DFT results

Ca4Sn2Te7Se (space group Pm) / DFT-r2SCAN / ρ 5.040 g/cm³ / mean NN distance 2.978 Å / lattice parameter a 8.000 Å / unit cell dimension b 4.453 Å / cell parameter along the c axis 12.67 Å / lattice angle β of the conventional cell 90.34 °
triclinic CsSiS3 (space group P-1) / DFT-HSE06 (remark: doubtful: the cell's symmetry or starting geometry may have kept it from a lower structure) / average volume per atom 28.6 Å^3/atom
tetragonal LuCo2 (space group I4_1/amd) / DFT-r2SCAN / calculated band gap Eg 0.00 eV [lab value: LuCo2 (Fd-3m): band gap 0 eV (a metal, no gap)]
stibnite Sb2S3 (space group Pnma), +1.5% biaxial strain in the (001) plane / PET-OMat-S+D3(BJ) (machine-learned potential) / average volume per atom 23.8 Å^3/atom [lab value: unstrained Sb2S3 (Pnma): volume 24.37 Å³/atom (diffraction)]
chalcostibite CuSbS2 (space group Pnma), +1.5% uniaxial strain along [100] / DFT-r2SCAN / first-shell Cu bond distance (max.) 2.311 Å / mean transverse strain ε_trans -0.301 %
CsScS2 (space group R3m) / PET-MAD-S 1.6+D3(BJ) (machine-learned potential) / average volume per atom 25.5 Å^3/atom
WTa2S5Te (space group P3m1) / r²SCAN+D3(BJ) / formation energy per atom -0.97 eV/atom
rhombohedral BAl3Sb4 (space group R3m), at 0.5 GPa / DFT-r2SCAN (remark: without LO-TO splitting) / highest phonon wavenumber at q = 0 (without LO–TO splitting) 547 1/cm
tetragonal In3AlP4 (space group I-42m) / DFT-PBEsol (remark: without LO-TO splitting) / highest phonon wavenumber at q = 0 (without LO–TO splitting) 414 1/cm
orthorhombic GaAl2P3 (space group Imm2), uniaxial [100] strain of -1% / DFT-r2SCAN / lattice parameter a 3.827 Å / unit cell dimension b 11.60 Å / cell parameter along the c axis 5.488 Å / ρ 2.953 g/cm³ / mean NN distance 2.359 Å / smallest first-neighbour distance of aluminum 2.359 Å
tetragonal AlB4N5 (space group I-4m2) / DFT-PBEsol / elastic constant C33 680.3 GPa / elastic constant C44 278.3 GPa / Poisson's ratio νH in the Hill approximation 0.182 / empirical Vickers hardness estimate 40.45 GPa / isotropic aggregate VP 14.06 km s⁻¹ / S-wave velocity of the polycrystalline material 8.764 km s⁻¹
orthorhombic SnCSi (space group Imm2), -1.2% biaxial strain parallel to (001) / CHGNet 0.3.0 (machine-learned potential) (remark: without LO-TO splitting) / highest phonon wavenumber at q = 0 (without LO–TO splitting) 692 1/cm